First-principles data

Compound & Space group & Case & Method & Atomic volume [Å3/atom] & measured \\
\hline
hexagonal diamond Si & P63/mmc & - & MACE-MPA-0 (machine-learned potential) & 20.6 & Si (Fd-3m): volume 20.02 Å³/atom (298 K, diffraction) \\
In2SeS & R3m & pressurized to 2 GPa & PBE+D3(BJ) & 26.0 & - \\
HfCoSi4 & Amm2 & - & GGA-PBE & 14.2 & - \\
ZrHfO4 & P-4m2 & - & revPBE & 11.6 & - \\
HfZrNbN3 & Imm2 & (100) plane strained biaxially by +0.75% & revPBE & 11.9 & - \\
Ba2ZrHfO6 & P4/mmm & - & SevenNet-l3i5 (machine-learned potential) & 15.1 & - \\
TiOSe & F-43m & - & MACE-MPA-0 (machine-learned potential) & 16.1 & - \\
Mg2ZnO3 & Immm & - & GGA-PBE & 9.8 & - \\
Sc2GaP3 & P-6m2 & - & MACE-MPA-0 (machine-learned potential) & 18.5 & - \\
Na2BiNbO6 & R3 & - & GGA-PBEsol & 12.5 & - \\
cubic antiperovskite Ca3GeO & Pm-3m & - & r²SCAN & 21.0 & volume 21.14 Å³/atom (diffraction) \\
CoPt & Pm-3m & - & GGA-PBEsol & 13.1 & CoPt (P4/mmm): volume 13.34 Å³/atom (diffraction) \\
inverse perovskite Sm3InN & - & [001] axis strained uniaxially by +1.5% & PET-OMat-S (machine-learned potential) & 24.6 & unstrained Sm3InN (Pm-3m): volume 23.64 Å³/atom (diffraction) \\
c-BP & - & (001) plane strained biaxially by +0.75% & GGA-PBE & 11.9 & unstrained BP (F-43m): volume 11.77 Å³/atom (diffraction) \\
HgMn3Te4 & P-3m1 & - & PET-OMat-S (machine-learned potential) & 26.9 & - \\
InGaAl2N4 & P3m1 & - & PET-OMAD-S (machine-learned potential) & 11.9 & - \\
InAl3NAs3 & Cm & +3% biaxial strain in the (001) plane & CHGNet 0.3.0 (machine-learned potential) & 21.5 & - \\
γ-GaSe & - & (0001) plane strained biaxially by +1.2% & LDA & 23.8 & unstrained GaSe (P63/mmc): volume 24.24 Å³/atom (diffraction) \\
rhombohedral SbI3 & R-3 & at 2 GPa & PBE+D3(BJ) & 36.2 & SbI3 (R-3) at ambient pressure: volume 42.20 Å³/atom (diffraction) \\
Pt2Ge & P6_3/mmc & - & GGA-PBEsol & 15.3 & - \\
InB7N8 & Pmm2 & - & LDA & 10.0 & - \\
PtNi3GeSi3 & Pm & +1% biaxial strain in the (001) plane & GGA-PBEsol & 13.1 & - \\
K5NI2 & P4/mmm & - & revPBE & 40.7 & - \\
Ti3InN4 & Pm-3m & - & LDA & 10.0 & - \\